Computed values

Calculations on Co3Mn (Pm-3m) (+1% (001) biaxial strain) with PBEsol (remark: doubtful) yield a crystallographic density D_x of 9.480 g/cm3, a mean nearest-neighbour (NN) spacing of 2.423 Å, a shortest Mn–X distance (X in the first shell) of 2.423 Å, a maximum first-shell bond length around manganese of 2.446 Å and an out-of-plane strain ε_⊥ for the (001) orientation of -0.931 %.

With PBEsol, we obtain for Hf2GeSiO8 (I-4) a ΔH_f of -3.00 eV atom⁻¹.

With HSE06, we obtain for CrAlO2Cl2 (Pmm2) (under uniaxial strain of +3% in the [010] direction, other dimensions fixed) a maximum site-projected spin moment of 2.939 μB.

With optB88-vdW, we obtain for Al3B5P8 (Pmm2) (remark: doubtful: it includes the strain energy of another functional's geometry) a ΔH_f of 0.07 eV atom⁻¹.

With r2SCAN+rVV10, we obtain for Pb2SnSe2Te (Immm) (remark: doubtful: it includes the strain energy of another functional's geometry) a ΔH_f of -0.54 eV atom⁻¹.

Calculations on HfNbC2 (P4/mmm) with PBEsol yield a Debye temperature Θ_D from the average sound velocity of 643.3 K.

Calculations on HfF2I2 (Cmmm) (+0.8% [100] uniaxial strain) with HSE06@PBE yield a theoretical band gap of 2.78 eV.

Calculations on Nb2WMo (Pmm2) (at 12 GPa) with WC yield a mean atomic volume of 15.8 Å^3/atom.

Calculations on CeCo2GeSi (I4mm) with SCAN yield a density of states N(E) averaged over approximately E_F ± 0.2 eV of 0.923 states/eV per atom, a spin polarisation of the electronic states near the Fermi level of 21.69 % and a maximum site-projected spin moment of 0.739 μB.

With PBEsol, we obtain for Na2ZnBr4 (Pnma) (+1.6% (001) biaxial strain) a direction-averaged hole mass m_h (harmonic mean) of 0.899 m_0, a ΔE vs. the undeformed cell of 0.648 meV atom⁻¹ and a direction-averaged in-plane stress σ_ip (positive for tension) of 0.325 GPa.

With LDA, we obtain for rocksalt HfC a density of states N(E) averaged over approximately E_F ± 0.2 eV of 0.148 states/eV per atom.

With AM05, we obtain for NbTaC2 (P4/mmm) a C13 of 151.3 GPa, a C33 of 718.8 GPa, a C44 of 172.8 GPa, a Poisson's ratio (Voigt–Reuss–Hill average) of 0.240, a longitudinal sound velocity v_l (polycrystalline) of 7.419 km/s and a shear sound speed (polycrystalline) of 4.340 km/s.

Calculations on LaGa2 (P6/mmm) with PET-OMAD-S (machine-learned potential) yield a ΔH_f of -0.64 eV atom⁻¹. When LaGa2 (P6/mmm) is measured, the formation enthalpy is -207.6 kJ/mol (298 K, direct synthesis calorimetry).

Calculations on cubic PbTiO3 with GW (G0W0 from PBE) yield a theoretical minimum direct energy gap of 2.837 eV.

Calculations on GaB4P5 (Cm) with GFN1-xTB (tight binding) (remark: without LO-TO splitting) yield a maximum zone-center phonon frequency (no LO-TO splitting) of 707 cm⁻¹.

Calculations on antifluorite Rb2S (at 1.5 GPa) with PBE yield an ε_s of 5.9.

Calculations on Sr2CoNi2F10 (C2/m) with PBE+U yield a maximum site-projected spin moment of 2.790 μB.

With r2SCAN, we obtain for In2NP (P-3m1) (remark: doubtful: it includes the strain energy of another functional's geometry) a ΔH_f of 0.36 eV atom⁻¹.

Calculations on Ge2SiC (P-6m2) (at 2 GPa) with PBE0 yield a theoretical band gap of 0.00 eV.

Calculations on PbZnS2 (P-6m2) with rev-vdW-DF2 yield a direction-averaged hole mass m_h (harmonic mean) of 1.223 m_0.

Calculations on SnGeO4 (Cmmm) with rigid-ion Morse (force field) (remark: without LO-TO splitting) yield a maximum zone-center phonon frequency (no LO-TO splitting) of 917 cm⁻¹.

Calculations on WC-type MoP (-2% (0001) biaxial strain) with PBE yield a unit-cell parameter a of 3.178 Å, a unit-cell parameter c of 3.238 Å, a crystallographic density D_x of 7.441 g/cm3, a mean nearest-neighbour (NN) spacing of 2.447 Å, a shortest Mo–X distance (X in the first shell) of 2.447 Å and a maximum first-shell bond length around molybdenum of 2.447 Å. In the lab, unstrained MoP (P-6m2) shows a density of 7.34 g/cm³. In the lab, unstrained MoP (WC type, hexagonal, P-6m2) shows a = 3.23, c = 3.207 Å.

Calculations on SnGeSSe3 (P3m1) (-1% [1-100] uniaxial strain) with r2SCAN+D3(BJ) yield an average strain perpendicular to the loading direction of 0.282 %.

Calculations on a sheet of Ga2TeSe (+1% uniaxial strain in its plane, at right angles to a shortest lattice vector) with r2SCAN (remark: doubtful) yield an electron affinity (EA) of 4.12 eV.